Simulation summary

crystal  space group  case  method  atomic volume [Å³ per atom]  expt.
Pd₄AuIn  C2/m  at 12 GPa  PBEsol  15  -
Ba₃Lu₄O₉  R3̄  -  r²SCAN  16  Ba3Lu4O9 (R3): volume = 16.24 Å³/atom (diffraction)
CdHfO₃ (cadmium hafnate)  R3c  -  PBEsol  13  -
Ba₂ZnAu  P3m1  -  r²SCAN  41  -